Computed values

At the r2SCAN+D3(BJ) level, BiSbSeTe2 in C2/m, #12 ((100) plane strained biaxially by +1.6%, remaining dimensions unchanged) shows a computed band gap of 0.3 eV.
According to rSCAN, Mg2CuO3 in Immm, #71 has a computed band gap of 0.0 eV.
At the GGA-PBEsol level, WVSn2S8 in C2/m, #12 (+0.75% axial strain in the [010] direction) shows a computed band gap of 0.0 eV.
At the LDA level, Nb2W2SSe7 in P3m1 shows a computed band gap of 0.0 eV.
At the GGA-PBEsol level, InBNP in P3m1, #156 ((0001) plane strained biaxially by -2.4%, remaining dimensions unchanged) shows a computed band gap of 0.0 eV.
At the PW91 level, sodium niobate (NaNbO3) in Amm2, #38 shows a computed band gap of 1.9 eV. As measured, NaNbO3 (Pbcm) has an optical gap of 3.5 eV (at an unstated temperature, by electron energy-loss spectroscopy, on a polycrystal).
At the AM05 level, TlGaSSe in R3m, #160 shows a computed band gap of 0.0 eV.
At the r2SCAN+rVV10 level, a 2D slab of VWSe4 (both in-plane lattice constants changed by +4%) shows a computed band gap of 0.0 eV.
At the HSE06@PBE level, Ge8SSe3Te4 in Pm (+2.4% uniaxial strain along [010]) shows a computed band gap of 0.8 eV.
According to B3PW91, TiGeO4 in F-43m (at 4.5 GPa) has a computed band gap of 6.5 eV.
At the HSE06@PBE level, β-gallium nitride shows a computed band gap of 2.7 eV. Experiment gives it a band gap of 3.27 eV (zinc-blende, approximate value).
At the HSE06@PBE level, Ge2SbAsTe5 in P3m1, #156 shows a computed band gap of 0.4 eV.
At the GGA-PBEsol level, strontium orthotellurate (Sr3TeO6) in R-3, #148 shows a computed band gap of 3.3 eV.
According to GGA-PBE, SrPbTiSnO6 in Pmmm (at 2.5 GPa) has a computed band gap of 2.6 eV.
According to GGA-PBEsol, rock-salt hafnium carbide has a computed band gap of 0.0 eV.
At the GGA-PBE level, VPBr in P-6m2, #187 (with the lattice vectors of TaPBr) shows a computed band gap of 0.0 eV.